Simulation summary

Within DFT (PBEsol), orthorhombic Ge₅Si (#44) is found to have a unit-cell parameter a of 3.993 Å, a unit-cell edge length b of 11.97 Å, a unit-cell edge length c of 5.636 Å, a ρ of 4.825 g cm⁻³, an average nearest-neighbor distance ⟨dNN⟩ of 2.425 Å and a shortest Si–neighbor distance in the first coordination shell of 2.406 Å. Within DFT (PBEsol), hcp Li (+3.6% equibiaxial strain in (112̄0)) is found to have a unit-cell parameter a of 3.125 Å, a unit-cell edge length c of 5.168 Å, a ρ of 0.544 g cm⁻³, an average nearest-neighbor distance ⟨dNN⟩ of 2.985 Å, a shortest Li–neighbor distance in the first coordination shell of 2.985 Å and a distance from lithium to the furthest atom in its first coordination sphere of 3.158 Å. When unstrained Li (hcp, P63/mmc) is measured, a = 3.09 Å (78 K) and the density is 0.544 g/cm³ (78 K, X-ray diffraction). tetragonal CuScO₂ (#123) (at 12 gigapascals) was studied in DFT (PBE), where its unit-cell parameter a equals 3.807 Å, its unit-cell edge length c equals 2.771 Å, its ρ equals 5.809 g cm⁻³, its average nearest-neighbor distance ⟨dNN⟩ equals 2.016 Å and its ⟨d⟩ from the Sc site to its 8 NNs equals 2.354 Å. orthorhombic InGa₂PSb₂ (#44) (+2.4% axial strain in the [100] direction) was studied in DFT (PBEsol), where its unit-cell parameter a equals 4.347 Å, its unit-cell edge length b equals 4.279 Å, its unit-cell edge length c equals 17.89 Å, its ρ equals 5.278 g cm⁻³, its average nearest-neighbor distance ⟨dNN⟩ equals 2.572 Å and its shortest In–neighbor distance in the first coordination shell equals 2.577 Å. Within DFT (PBEsol), monoclinic Ni₃Te₂ (#11) (+1% equibiaxial strain in (001)) is found to have a unit-cell parameter a of 6.062 Å, a unit-cell edge length b of 3.778 Å, a unit-cell edge length c of 7.355 Å, a ρ of 8.507 g cm⁻³, an average nearest-neighbor distance ⟨dNN⟩ of 2.510 Å and a shortest Ni–neighbor distance in the first coordination shell of 2.477 Å. Measurements on Ni3Te2 (P21/m) find a = 7.538, b = 3.793, c = 6.088 Å (database entry of the structure in J. Alloys Compd. 376, on the paper's own axes). Within DFT (PBEsol), orthorhombic NiGe (#62) is found to have a unit-cell parameter a of 5.323 Å, a unit-cell edge length b of 3.437 Å, a unit-cell edge length c of 5.737 Å, a ρ of 8.311 g cm⁻³, an average nearest-neighbor distance ⟨dNN⟩ of 2.324 Å and a shortest Ge–neighbor distance in the first coordination shell of 2.324 Å. In the lab, NiGe (Pnma) shows a = 5.4, b = 3.45, c = 5.85 Å (powder, X-ray diffraction, on the paper's own axes). orthorhombic YIn₂N₃ (#71) (-0.8% equibiaxial strain in (001)) was studied in DFT (PBE), where its unit-cell parameter a equals 3.349 Å, its unit-cell edge length b equals 4.809 Å, its unit-cell edge length c equals 9.981 Å, its ρ equals 7.448 g cm⁻³, its average nearest-neighbor distance ⟨dNN⟩ equals 2.341 Å and its shortest N–neighbor distance in the first coordination shell equals 2.321 Å. Within DFT (PBEsol), α-NaVO₃ (#15) (+1% equibiaxial strain in (100)) is found to have a unit-cell parameter a of 10.59 Å, a unit-cell edge length b of 9.638 Å, a unit-cell edge length c of 5.957 Å, a ρ of 2.842 g cm⁻³, an average nearest-neighbor distance ⟨dNN⟩ of 1.817 Å and a shortest O–neighbor distance in the first coordination shell of 1.643 Å. In the lab, NaVO3 (C2/c) shows a = 10.543, b = 9.458, c = 5.876 Å (powder XRD, on the paper's own axes). In the lab, unstrained NaVO3 (α, monoclinic, C2/c) shows a density of 2.91 g/cm³ (single crystal, calculated from measured cell, X-ray density). Li3SbNi2O6 (C2/c) was studied in DFT (PBE), where its unit-cell parameter a equals 9.979 Å, its unit-cell edge length b equals 9.079 Å, its unit-cell edge length c equals 5.264 Å, its ρ equals 4.997 g cm⁻³, its average nearest-neighbor distance ⟨dNN⟩ equals 2.008 Å and its lattice angle β of the conventional cell equals 97.12 degrees. Within DFT (PBE), hexagonal TaCuS₂ (#186) (+1.5% equibiaxial strain in (0001)) is found to have a unit-cell parameter a of 3.426 Å, a unit-cell edge length c of 13.20 Å, a ρ of 7.634 g cm⁻³, an average nearest-neighbor distance ⟨dNN⟩ of 2.319 Å, a shortest S–neighbor distance in the first coordination shell of 2.211 Å and a distance from sulfur to the furthest atom in its first coordination sphere of 2.537 Å. Within DFT (PBE), Ga3AlP2As2 (Cm) (+0.75% uniaxial strain along [001]) is found to have a unit-cell parameter a of 13.16 Å, a unit-cell edge length b of 3.969 Å, a unit-cell edge length c of 6.937 Å, a ρ of 4.169 g cm⁻³, an average nearest-neighbor distance ⟨dNN⟩ of 2.415 Å and a shortest Al–neighbor distance in the first coordination shell of 2.388 Å. Within PBE+U, CoV2P4O14 (P-1) is found to have a unit-cell parameter a of 4.880 Å, a unit-cell edge length b of 6.968 Å and a unit-cell edge length c of 7.819 Å. Within DFT (PBE), monoclinic CoPdSi₂ (#4) (+0.8% equibiaxial strain in (001)) is found to have a unit-cell parameter a of 4.677 Å, a unit-cell edge length b of 4.701 Å, a unit-cell edge length c of 4.608 Å, a ρ of 7.266 g cm⁻³, an average nearest-neighbor distance ⟨dNN⟩ of 2.400 Å and a shortest Co–neighbor distance in the first coordination shell of 2.368 Å. orthorhombic CoNiGeSi (#26) (+1.5% axial strain in the [100] direction) was studied in DFT (PBE), where its unit-cell parameter a equals 3.321 Å, its unit-cell edge length b equals 5.874 Å, its unit-cell edge length c equals 5.244 Å, its ρ equals 7.088 g cm⁻³, its average nearest-neighbor distance ⟨dNN⟩ equals 2.309 Å and its shortest Ni–neighbor distance in the first coordination shell equals 2.292 Å. Within DFT (PBE), tetragonal Ta₃Co₅C₂ (#127) is found to have a unit-cell parameter a of 9.073 Å and a unit-cell edge length c of 2.786 Å. Within DFT (PBEsol), orthorhombic KY₂CuS₄ (#63) (+1% equibiaxial strain in (001)) is found to have a unit-cell parameter a of 3.939 Å, a unit-cell edge length b of 13.46 Å, a unit-cell edge length c of 13.43 Å, a ρ of 3.813 g cm⁻³, an average nearest-neighbor distance ⟨dNN⟩ of 2.559 Å and a shortest K–neighbor distance in the first coordination shell of 3.089 Å. Experiment gives KY2CuS4 (Cmcm) a = 3.947, b = 13.345, c = 13.668 Å (153 K, X-ray diffraction, on the paper's own axes). Within DFT (PBE), anatase TiO₂ is found to have a unit-cell parameter a of 3.803 Å, a unit-cell edge length c of 9.713 Å, a ρ of 3.777 g cm⁻³ and an average nearest-neighbor distance ⟨dNN⟩ of 1.948 Å. Measurements on it find a = 3.785, c = 9.513 Å (anatase, powder, diffraction database) and a density of 3.84 g/cm³ (anatase, theoretical density). Within DFT (PBEsol), tetragonal PdNiSi₂ (#99) (at 3 gigapascals) is found to have a unit-cell parameter a of 3.200 Å, a unit-cell edge length c of 4.881 Å, a ρ of 7.354 g cm⁻³, an average nearest-neighbor distance ⟨dNN⟩ of 2.352 Å, a shortest Ni–neighbor distance in the first coordination shell of 2.302 Å and a distance from nickel to the furthest atom in its first coordination sphere of 2.765 Å. Within DFT (PBEsol), monoclinic HfTa₂Nb₃C₆ (#8) (+1.5% equibiaxial strain in (100)) is found to have a unit-cell parameter a of 16.30 Å, a unit-cell edge length b of 3.207 Å, a unit-cell edge length c of 5.558 Å, a ρ of 10.84 g cm⁻³, an average nearest-neighbor distance ⟨dNN⟩ of 2.235 Å and a shortest Ta–neighbor distance in the first coordination shell of 2.223 Å. rhombohedral ZrTi₃N₄ (#166) (+1.6% equibiaxial strain in (0001)) was studied in DFT (PBEsol), where its unit-cell parameter a equals 3.088 Å, its unit-cell edge length c equals 29.44 Å, its ρ equals 5.962 g cm⁻³, its average nearest-neighbor distance ⟨dNN⟩ equals 2.151 Å, its shortest Zr–neighbor distance in the first coordination shell equals 2.244 Å and its distance from zirconium to the furthest atom in its first coordination sphere equals 2.244 Å. MnCo3Cr8O16 (P-4m2) was studied in PBE+U, where its unit-cell parameter a equals 6.009 Å and its unit-cell edge length c equals 8.502 Å. monoclinic Nb₂TiWO₈ (#8) (at 9 gigapascals) was studied in DFT (r2SCAN) (remark: doubtful: the cells may differ in a second way, such as a distortion that only some of them made, so their differences needn't come from the stated change), where its unit-cell parameter a equals 12.25 Å, its unit-cell edge length b equals 3.954 Å, its unit-cell edge length c equals 6.263 Å, its ρ equals 6.260 g cm⁻³, its average nearest-neighbor distance ⟨dNN⟩ equals 1.898 Å and its shortest W–neighbor distance in the first coordination shell equals 1.893 Å. Within DFT (PBE), rhombohedral Mn₃SnN (#166) (at 12 gigapascals) is found to have a unit-cell parameter a of 5.349 Å, a unit-cell edge length c of 6.793 Å, a ρ of 8.806 g cm⁻³, an average nearest-neighbor distance ⟨dNN⟩ of 2.067 Å, a shortest N–neighbor distance in the first coordination shell of 1.915 Å and a distance from nitrogen to the furthest atom in its first coordination sphere of 1.915 Å. Within DFT (PBEsol), orthorhombic Mn₂FeNi₉ (#65) (+2% equibiaxial strain in (001)) is found to have a unit-cell parameter a of 5.047 Å, a unit-cell edge length b of 15.15 Å, a unit-cell edge length c of 3.427 Å, a ρ of 8.794 g cm⁻³, an average nearest-neighbor distance ⟨dNN⟩ of 2.465 Å and a shortest Ni–neighbor distance in the first coordination shell of 2.459 Å.